[LDA] Ta3N5 (tantalum(V) nitride) (Cmcm) (remark: doubtful: it includes the strain energy of another functional's geometry): E_form = -1.37 eV/atom [experimental value: formation enthalpy -849.8 kJ/mol (powder, high-temperature oxide melt drop solution calorimetry)]
[SCAN] ordered Cd0.6Zn0.4Se0.8Te0.2 (Cm) (remark: doubtful: it includes the strain energy of another functional's geometry): E_form = -0.65 eV/atom
[GGA-PBEsol] In10Sb3PAs6 (P1): E_form = -0.15 eV/atom
[GGA-PBEsol] chalcopyrite ZnGeP2 (I-42d) (remark: doubtful: it includes the strain energy of another functional's geometry): E_form = -0.20 eV/atom [experimental value: formation enthalpy -96.7 kJ/mol]
[optB88-vdW] Ti2CN (P4/mmm) (remark: doubtful: it includes the strain energy of another functional's geometry): E_form = -1.52 eV/atom
[PBE+D2] In2S3 (R-3c) (remark: doubtful: it includes the strain energy of another functional's geometry): E_form = -0.44 eV/atom [experimental value: In2S3 (SOL-A): formation enthalpy -85 kcal/mol, or -0.737 eV/atom (298 K)]
[GGA-PBE] scandium indium gallium oxide ScInGa2O6 (R3) (remark: doubtful: it includes the strain energy of another functional's geometry): E_form = -2.10 eV/atom
[GGA-PBE] ordered Zr0.5Ti0.5W6 (Cmmm) (remark: doubtful: it includes the strain energy of another functional's geometry): E_form = 0.02 eV/atom
[PBE+SOC] Li5Sn2 (R-3m) (remark: doubtful: it includes the strain energy of another functional's geometry): E_form = -0.40 eV/atom [experimental value: formation enthalpy -282 kJ/mol (δ)]
[PBE+D3(BJ)] ordered PbSn0.5Si0.5Cl6 (C2): E_form = -1.15 eV/atom
[GGA-PBE] ordered Sn0.25Si0.5Ge0.25O2 (Pmmm): E_form = -1.82 eV/atom
[GGA-PBEsol] BaSi2 (barium disilicide) (P6/mmm): E_form = -0.42 eV/atom [experimental value: BaSi2 (Pnma): formation enthalpy -36.6 kcal/mol (298 K)]
[r²SCAN] cobalt platinum nickel silicide CoPtNi2Si4 (P2_1/m) (remark: doubtful: it includes the strain energy of another functional's geometry): E_form = -0.52 eV/atom
[LDA] La-Co-Al compound LaCoAl4 (Pmma) (remark: doubtful: it includes the strain energy of another functional's geometry): E_form = -0.52 eV/atom
[GGA-PBE] Li3GaAlInO6 (Cm): E_form = -2.13 eV/atom
[GGA-PBEsol] RuNiAl4 (R-3m): E_form = -0.34 eV/atom
[GGA-PBE] Cd3ZnSe4 (P-43m): E_form = -0.63 eV/atom
[AM05] scandium copper aluminum oxide ScCu2AlO4 (P-3m1) (remark: doubtful: it includes the strain energy of another functional's geometry): E_form = -2.12 eV/atom
[PBE+D3] In6Sb2AsP3 (P31m) (remark: doubtful: it includes the strain energy of another functional's geometry): E_form = -0.15 eV/atom
[rSCAN] chalcopyrite silver aluminum sulfide (remark: doubtful: it includes the strain energy of another functional's geometry): E_form = -0.93 eV/atom
[r2SCAN+D3(BJ)] body-centered tetragonal zinc oxide: E_form = -1.60 eV/atom [experimental value: ZnO (zincite, P63mc): formation enthalpy -83.7 kcal/mol (298 K)]
[PET-OMAD-S (machine-learned potential)] AlInGaPSb2 (C2221): E_form = -0.16 eV/atom
[GGA-PBEsol] potassium lanthanum titanium oxide KLaTi2O6 (I-42m): E_form = -3.13 eV/atom
[LDA] Y4AsPS3 (P-6m2): E_form = -1.71 eV/atom
[optB86b-vdW] Pb5Se4Te (C2/m) (remark: doubtful: it includes the strain energy of another functional's geometry): E_form = -0.54 eV/atom
[r2SCAN+D3(BJ)] ordered SnPtS3.5Se0.5 (Cm): E_form = -0.55 eV/atom
[PET-OMat-S (machine-learned potential)] Hf2ZrSTe4Se (Cm) (remark: doubtful: it includes the strain energy of another functional's geometry): E_form = -1.04 eV/atom
[GGA-PBEsol] gallium indium oxide GaInO3 (R-3): E_form = -1.78 eV/atom
[GGA-PBEsol] tantalum niobium nitride TaNbN (Cm): E_form = -1.09 eV/atom
[LDA] In2SbAsSeTe5 (Pm) (remark: doubtful: it includes the strain energy of another functional's geometry): E_form = -0.20 eV/atom
[MACE-MPA-0 (machine-learned potential)] 4Hc-tantalum diselenide (P6_3mc) (remark: doubtful: it includes the strain energy of another functional's geometry): E_form = -0.81 eV/atom
[r²SCAN] hafnium vanadium nitride HfVN2 (P-6m2): E_form = -1.37 eV/atom